First-principles data

Compound	Space group	System	Functional	Remark	top zone-centre optical mode [1/cm]	measured
Cd<sub>2</sub>K<sub>2</sub>OSe<sub>2</sub>	C2/m	(010) plane strained biaxially by +1.5%	SevenNet-0 (machine-learned potential)	without LO-TO splitting	468	-
CuPS<sub>3</sub>	P4<sub>2</sub>/mnm	[001] axis strained uniaxially by +3.6%	DFT-r2SCAN	without LO-TO splitting	565	-
Ni<sub>2</sub>ZrB<sub>2</sub>	I4/mmm	-	SevenNet-l3i5 (machine-learned potential)	without LO-TO splitting	693	-
CuCdY<sub>2</sub>	P4/mmm	-	DFT-PBEsol	without LO-TO splitting	172	-
Bi<sub>2</sub>ZnMgLi<sub>2</sub>	P-4m2	in the unit cell of Li<sub>2</sub>MgZnSb<sub>2</sub>	BEEF-vdW	without LO-TO splitting	283	-
orthorhombic tridymite (SiO<sub>2</sub>)	C222<sub>1</sub>	(001) plane strained biaxially by -0.5%	DFT-PBEsol	without LO-TO splitting	1234	unstrained SiO2 (rutile (stishovite), P42/mnm): highest zone-centre phonon 967 cm⁻¹ (Raman scattering)
wurtzite GaN	-	(10-10) plane strained biaxially by +3%	DFT-HSE06	without LO-TO splitting	660	unstrained GaN (P63mc): highest zone-centre phonon 692 cm⁻¹ (300 K, inelastic x-ray scattering)
Ag2HgSnSTe3	Cm	-	SG4	without LO-TO splitting	296	-
AgAuCa	Imma	-	MACE-MPA-0 (machine-learned potential)	without LO-TO splitting	168	-
Co2PdPt5	I4/mmm	+2.4% uniaxial strain along [001]	MACE-MPA-0 (machine-learned potential)	without LO-TO splitting	219	-
LiBaScP2	I-4m2	-	DFT-PBEsol	without LO-TO splitting	432	-
SnSc<sub>2</sub>N	R-3m	-	SevenNet-0 (machine-learned potential)	without LO-TO splitting	378	-
CuAgF<sub>6</sub>	R-3	(11-20) plane strained biaxially by -1.2%	DFT-r2SCAN	without LO-TO splitting	526	-
Ga<sub>2</sub>NiRhCa	I-4m2	-	HSEsol	without LO-TO splitting	278	-
alpha-O	C2/m	at 6 GPa	rev-vdW-DF2	without LO-TO splitting	1569	-
1T-PdTe<sub>2</sub>	-	[11-20] axis strained uniaxially by -2%	DFT-r2SCAN	without LO-TO splitting	182	-
NiTa	P4/nmm	(001) plane strained biaxially by +1.5%	HISS	without LO-TO splitting	236	-
GaIn<sub>3</sub>P<sub>2</sub>As<sub>2</sub>	Amm2	shear strain of +3.38% between the [100] and [010] directions	DFT-HSE06	doubtful: the differences between the cells may be largely numerical noise or rounding; without LO-TO splitting	332	-
SnCa<sub>2</sub>O<sub>4</sub>	Pnma	-	DFT-PBEsol	without LO-TO splitting	663	-
ScY<sub>3</sub>O	Pm-3m	-	HISS	without LO-TO splitting	295	-
Sc3C2	R-3m	-	DFT-PBEsol	without LO-TO splitting	601	-
GaAl2AsSb2	P3m1	-	PET-OMat-S (machine-learned potential)	without LO-TO splitting	349	-
AgTa<sub>3</sub>	Pm-3n	-	DFT-r2SCAN	without LO-TO splitting	227	-
Pt<sub>4</sub>Mo	I4/m	-	DFT-HSE06	without LO-TO splitting	177	-